Computed values

| crystal | space group | case | method | remark | result | experiment |
|---|---|---|---|---|---|---|
| V₂Mn₄Al₃ | I4/mmm | - | r2SCAN | - | bulk modulus K 101 GPa | - |
| Hg₂CdZnS₄ | I-42m | - | HSE06 with spin-orbit coupling where it matters, averaged at 300 K, over all directions | - | ⟨mh*⟩ (HSE06) 0.77 m0 | - |
| In₂S₅(20-3) surface | C2/m | - | r2SCAN+rVV10 | perhaps lowered by a distortion | γ_surf 0.27 J/m2 | - |
| NiAs₂O₆ | P-31m | - | a learned potential, on slabs that it relaxed and DFT didn't | - | average surface energy of the equilibrium crystal shape from slabs relaxed with a machine-learned potential rather than DFT 1.246 J/m2; area fraction of the dominant facet family in the Wulff shape (MLIP-relaxed slabs, no DFT relaxation) 40 %; flatness of the Wulff construction from slabs optimized with a machine-learned interatomic potential and not with DFT 1.6; equilibrium crystal shape (ECS) elongation from MLFF-relaxed slabs without DFT relaxation 1; sphericity of the equilibrium crystal shape from slabs relaxed with a machine-learning potential rather than DFT 0.92 | - |
| rock-salt HfN | Fm-3m | (100) surface | the study of adsorption in BEEF-vdW (on RPBE's structures) | - | BEEF-vdW ensemble uncertainty in the H adsorption energy 0.18 eV | - |
| Zr4CN3 | R-3m | (01-18) surface, slab: large | RPBE | - | CO adsorption energy using the revised PBE functional of Hammer, Hansen and Nørskov -0.49 eV | - |
| antiperovskite Ca₃GeN | - | - | r2SCANh | - | volume per atom 22.0 Å3/atom | volume 21.53 Å³/atom (diffraction) |
| Ac₂Ir(101) surface | Pnma | - | r2SCAN | - | γ_surf 0.49 J/m2 | - |
| La₂BiTe | I4₁/amd | - | PBEsol | - | modulus of rigidity 29 GPa; Young's modulus E 74 GPa | - |
| ScRh₃Sn₂ | P-3m1 | - | r2SCAN | - | volume per atom 16.7 Å3/atom | - |
| Ag2HgSiSe2S2 | C2 | - | r2SCAN+rVV10 | - | volume per atom 23.3 Å3/atom | - |
| LuPt₈ | I4/mmm | - | r2SCAN | - | heat of formation -0.49 eV/atom | - |
| HfBeSi | P6₃/mmc | neutral hafnium monovacancy (V_Hf) | r2SCAN | - | change in total cell magnetization due to one vacancy 0.00 Bohr magnetons | - |
| ScHf₇O₁₆ | Fm-3m | - | r2SCAN0 | - | magnetic moment 0.04 μB/atom | - |
| MnAl₂Si | P4₂/mnm | elements: metals | r2SCAN | - | minimum swap energy ΔE_swap over pairs of unlike atoms 0.45 eV | - |
| ScZr₂Bi | I-4 | - | r2SCAN | the magnetic order is undecided | magnetic moment 0.11 μB/atom | - |
| Li₂ZnSe₂ | P3m1 | - | HSE06 | - | theoretical bandgap energy 2.49 eV | - |
| RbC₄N₅ | P2₁/c | - | r2SCAN | - | magnetic moment 0.00 μB/atom | - |
| rhombohedral BiAlO3 | - | Bi on the Al site | the study of a defect (r2SCAN, against HSE06's band edges) | - | E_f(defect) at EF = (EV + EC)/2 for the most favorable chemical potentials 2.81 eV | - |
| NdNi₂In | Pmma | - | r2SCAN | - | modulus of rigidity 38 GPa; Young's modulus E 101 GPa | - |
| Sc₇Ru₂Te₂ | Imm2 | - | r2SCAN+rVV10 | - | theoretical bandgap energy 0.00 eV | - |
| BaAu₂Bi₄ | P4₂/mnm | - | r2SCAN+rVV10 | - | modulus of rigidity 14 GPa; Young's modulus E 40 GPa | - |
| RbScS₂ | R-3m | - | HSE06 | - | theoretical minimum vertical gap between the valence and conduction bands 3.68 eV; theoretical band gap with SOC 2.73 eV | - |
| HfBe₂ | P6/mmm | - | r2SCAN+rVV10 | - | volumetric mass density 8.37 g/cm3; energy above the convex hull of competing phases 6 meV per atom; E_coh 5.01 eV/atom; Fermi-level density of states 0.49 per eV per atom | density 8.322 g/cm³ (X-ray density) |
| SrAcIn₂ | Fm-3m | - | r2SCAN | - | modulus of rigidity 17 GPa; Young's modulus E 45 GPa | - |
| Cu3NbTe4 | I-42m | - | HSE06 | - | theoretical minimum vertical gap between the valence and conduction bands 0.80 eV; theoretical band gap with SOC 0.34 eV | - |
| CoGa₂O₄ (cobalt gallate) | Fd-3m | - | r2SCAN+U+rVV10 | - | volume per atom 10.3 Å3/atom | - |
| Zr4Rh2N | Fd-3m | (331) surface | r2SCAN | - | γ_surf 2.08 J/m2 | - |
| CaBi₆O₄(PO₄)₄(001) surface | P-1 | - | r2SCAN | - | r2SCAN-calculated adsorption energy E_ads for H₂O -0.95 eV | - |
| Ti₃Tc₂Ag | P4/mmm | - | r2SCAN+rVV10 | - | bulk modulus K 170 GPa | - |
| Ti₅RhSb₂ | I4/mcm | - | r2SCAN+rVV10 | - | volume per atom 17.7 Å3/atom | volume 18.26 Å³/atom (diffraction) |
| Y₂(CN₂)₃ (yttrium carbodiimide) | R-3c | - | HSE06 | - | theoretical bandgap energy 5.25 eV | - |